{"formula": "mullite-type BiMn2O5", "measured": "bulk modulus = 138 GPa (synchrotron powder XRD in diamond anvil cell)", "xc": "r2SCAN+U, Reuss's bound at 300 K", "incompressibility [GPa]": 128}
{"formula": "trippkeite (CuAs2O4)", "measured": "a = 8.59, c = 5.57 Å (trippkeite, single crystal, X-ray diffraction)", "xc": "vdW-DF-cx", "a [angstrom]": 8.617, "c lattice constant [angstrom]": 5.561}
{"formula": "MnWO4", "sg": "P2/c", "case": "on the r2SCAN+U structure", "measured": "electronic permittivity = 6.25 (monoclinic wolframite-type, single crystal, along c, 10 K, polarized infrared reflectivity)", "xc": "DFT-HSE06", "remark": "on the structure from r²SCAN+U", "optical dielectric constant": 4.71}
{"formula": "orthorhombic CuFe2S3", "measured": "bulk modulus = 55.3 GPa (cubanite, single crystal, isothermal, pressure derivative assumed 4, static compression)", "xc": "RPBE", "incompressibility [GPa]": 57}
{"formula": "orthorhombic LaGaO3", "measured": "band gap = 4.4 eV (orthorhombic perovskite)", "xc": "HSE06+D3", "computed Eg (direct) [eV]": 5.84}
{"formula": "CsTi3Bi5", "sg": "P6/mmm", "xc": "rVV10, Reuss's bound, as under hydrostatic pressure", "incompressibility [GPa]": 25}
{"formula": "Fe2B2O5", "sg": "P-1", "case": "after r2SCAN+U structural relaxation", "measured": "band gap = 3.6 eV (absorption edge from diffuse reflectance)", "xc": "mBJ", "computed band-gap energy [eV]": 2.70}
{"formula": "Na2Te", "sg": "Fm-3m", "measured": "volume = 32.42 Å³/atom (diffraction)", "xc": "DFT-PBE", "volume per atom [Å3/atom]": 32.9}
{"formula": "KNbO3", "sg": "Pm-3m", "measured": "KNbO3 (orthorhombic perovskite, Amm2): formation enthalpy = -1336 kJ/mol (powder, 298 K, oxide melt solution calorimetry with thermochemical cycle)", "xc": "r2SCAN+D4", "formation enthalpy [eV atom⁻¹]": -2.81}
{"formula": "PbO", "sg": "P4/nmm", "measured": "static permittivity = 25.9 (tetragonal, 298 K)", "xc": "HSE06+D3", "total (electronic + ionic) dielectric constant": 16.3}
{"formula": "cubic Y2O3", "measured": "shear modulus = 65 GPa, Young's modulus = 173 GPa, Poisson's ratio = 0.3, C11 = 233 GPa (cubic, single crystal, 298 K), C12 = 101 GPa (cubic, single crystal, 298 K)", "xc": "rVV10", "G_iso [GPa]": 63.5, "isotropic Young's modulus [GPa]": 165, "isotropic Poisson ratio ν": 0.304, "elastic constant C11 [GPa]": 209, "elastic constant C12 [GPa]": 106, "elastic constant C13 [GPa]": 106}
{"formula": "EuAuSb", "sg": "P6_3/mmc", "xc": "B3LYP", "Debye temperature [K]": 172}
{"formula": "Sr2Si5N8", "sg": "Pmn2_1", "case": "r²SCAN-relaxed geometry", "measured": "optical gap = 4.4 eV (approximate, reflection spectrum)", "xc": "HISS", "computed band-gap energy [eV]": 5.10}
{"formula": "DyNiSb", "sg": "F-43m", "measured": "band gap = 0.13 eV (quoted experiment)", "xc": "r2SCANh", "remark": "4f levels left out", "computed band-gap energy [eV]": 0.70}
{"formula": "Cs3Nb2AsSe11", "sg": "Cc", "case": "r2SCAN+rVV10 optimized structure", "xc": "an optimally tuned hybrid with spin-orbit coupling", "computed Eg (direct) [eV]": 2.39}
{"formula": "Mg3Sb2", "sg": "P-3m1", "case": "on the r2SCAN+rVV10 structure", "xc": "DD-RSH-CAM", "computed Eg (direct) [eV]": 1.83}